DFT results

InPd₄ in P6̄m2 was studied in GGA-PBEsol, where its density of states within about 0.2 eV of the Fermi level equals 1.219 states/eV per atom.

Within GGA-PBE, Ni₇Pd in Pmmm is found to have a longest distance from Ni to its first shell of neighbours of 2.857 Å.

Within GGA-PBEsol, NiPtSn₂Ti₂ in R3m is found to have a formation energy of -0.7 eV per atom.

Al₂As₂GaP in P3m1 ((0001) in-plane biaxial strain of +2%, no out-of-plane cell relaxation) was studied in WC, where its energy relative to the unstrained cell equals 9.966 meV/atom and its mean in-plane stress, positive in tension equals 3.488 GPa.

cubic antiperovskite Ca₃OPb (2 GPa) was studied in PET-OMAD-S (machine-learned potential), where its volume equals 21 Å³ per atom. As measured, Ca3OPb (Pm-3m) at ambient pressure has a volume of 22.77 Å³/atom (diffraction).

Within PBE+U, Eu₆SiZn₂₃ in Fm3̄m is found to have a net magnetic moment of 0.0 μB per atom.

Within PW91, NbO₁₀TaV₂ in Amm2 (+2% (001) biaxial strain) (remark: doubtful) is found to have a hole mass (harmonic mean over directions) of 2.086 m_e.

Within LDA, ISbW in P6̄m2 (4.5 GPa) is found to have a computed band gap of 0.0 eV.

B₂LuOs₃ in P6/mmm (-0.8% (101̄0) biaxial strain) was studied in GGA-PBE, where its density of states within about 0.2 eV of the Fermi level equals 0.512 states/eV per atom, its energy relative to the unstrained cell equals 1.704 meV/atom and its mean in-plane stress, positive in tension equals -3.556 GPa.

Within r²SCAN, Hf₂O₆PbSr in Pmm2 is found to have a formation energy of -3.2 eV per atom.

Within GGA-PBEsol, 2H-GaP is found to have a volume of 20 Å³ per atom. In the lab, GaP (F-43m) shows a volume of 20.24 Å³/atom (diffraction).

Within LDA, skippenite (Bi₂Se₂Te) is found to have a formation energy of -0.3 eV per atom. Experimentally, it has a formation enthalpy of -128 kJ/mol.

Within SevenNet-0 (machine-learned potential), fluorite-type CoSi2 in Fm-3m (-3% biaxial strain in the (001) plane) is found to have an energy relative to the unstrained cell of 2.341 meV/atom and a mean in-plane stress, positive in tension of -1.103 GPa.

Within GGA-PBE, wurtzite BP in P63mc is found to have a bulk modulus of 162 GPa. As measured, BP (F-43m) has a bulk modulus of 172 GPa.

Within GGA-PBE, HfO₅W in I4mm is found to have a volume of 20 Å³ per atom.

ScPdSn in F-43m was studied in GGA-PBEsol, where its formation energy equals -0.8 eV per atom.